DFT results

compound & symmetry & experimental value & method & shear modulus of elasticity [GPa] & elastic modulus (E) [GPa] \\
\hline
RaHfS$_3$ & I4/mcm, no. 140 & - & r2SCAN+rVV10 & 37 & 97 \\
ScRh3Ga2 & P-3m1 & - & DFT (r2SCAN) & 80 & 210 \\
LaAu3O6 & P-3m1 & - & DFT (r2SCAN) & 21 & 58 \\
Zn8FeGa3O9N3 & P1 & - & DFT (r2SCAN) & 50 & 135 \\
Na$_3$BiO$_4$ & P2/c, no. 13 & - & DFT (r2SCAN) & 45 & 111 \\
LaGdUO$_6$ & C2/m, no. 12 & - & DFT (r2SCAN) & 68 & 180 \\
LuNi$_4$Ag & F$\bar{4}$3m, no. 216 & - & DFT (r2SCAN) & 77 & 199 \\
Lu5Y6CuO18 & Cm & - & DFT (r2SCAN) & 66 & 172 \\
GeMo$_7$Si$_{16}$O$_{48}$ & P2, no. 3 & - & r2SCAN+U & 69 & 174 \\
Ac$_4$Be$_3$O$_9$ & R32, no. 155 & - & DFT (r2SCAN) & 56 & 148 \\
Zr$_6$AuSn$_2$ & P$\bar{6}$2m, no. 189 & - & DFT-PBEsol & 53 & 139 \\
BaMgPt & P4/nmm, no. 129 & - & DFT (r2SCAN) & 16 & 42 \\
Zr(TeO$_3$)$_2$ & P2$_1$/c, no. 14 & - & DFT (r2SCAN) & 24 & 58 \\
alpha-manganese monotelluride & P6$_3$/mmc, no. 194 & MnTe (F-43m): Young's modulus = 34 GPa (film, nanoindentation on the) & DFT (r2SCAN) & 25 & 65 \\
YSc$_5$ZrC$_4$Sb$_2$HF & R3m, no. 160 & - & DFT (r2SCAN) & 73 & 182 \\
ordered CsFeSn$_{0.125}$Ge$_{1.875}$O$_6$ & P1, no. 1 & - & r2SCAN+U & 17 & 44 \\
Gd2S3-type Y2O3 & Pnma & Y2O3 (Ia-3): Young's modulus = 176 GPa (polycrystal, compiled measured moduli); Y2O3 (cubic, Ia-3): shear modulus = 66.3 GPa & DFT (r2SCAN) & 74 & 193 \\
double perovskite Sr$_2$DySbO$_6$ & - & - & DFT (r2SCAN) & 79 & 201 \\
LaSiTe$_3$ & R$\bar{3}$, no. 148 & - & DFT (r2SCAN) & 8 & 21 \\
TiCoGe$_2$ & Pbam, no. 55 & - & DFT (r2SCAN) & 86 & 217 \\
TiAlSi & P4/nmm, no. 129 & - & DFT (r2SCAN) & 74 & 184 \\
petedunnite (CaZnSi$_2$O$_6$) & - & - & DFT (r2SCAN) & 62 & 158 \\
ScHfTi$_2$N$_4$ & R3m, no. 160 & - & DFT (r2SCAN) & 185 & 450 \\
Ag2As2O7 & Fd-3m & - & DFT (r2SCAN) & 84 & 222 \\
AlNbCl8 & C2/c & - & r2SCAN+rVV10 & 10 & 26 \\
MoIn$_{16}$Al$_{15}$Sb$_{31}$Te & Cm, no. 8 & - & r2SCAN+rVV10 & 24 & 63 \\
P$_3$N$_3$F$_6$ & Pnma, no. 62 & - & r2SCAN+rVV10 & 8 & 20 \\
ordered Ga$_{0.5}$Al$_{1.5}$O$_3$ & R$\bar{3}$, no. 148 & - & DFT (r2SCAN) & 145 & 364 \\
CaMnTeO$_6$ & P312, no. 149 & - & r2SCAN+U & 61 & 156 \\
CaLa$_2$Pt$_3$As$_3$ & R$\bar{3}$c, no. 167 & - & DFT (r2SCAN) & 40 & 107 \\
Ag$_9$Au$_{17}$Sb & Imm2, no. 44 & - & DFT (r2SCAN) & 27 & 76 \\
Cu$_6$Al$_7$GeO$_{15}$(OH) & Pm, no. 6 & - & r2SCAN+U+rVV10 & 47 & 124 \\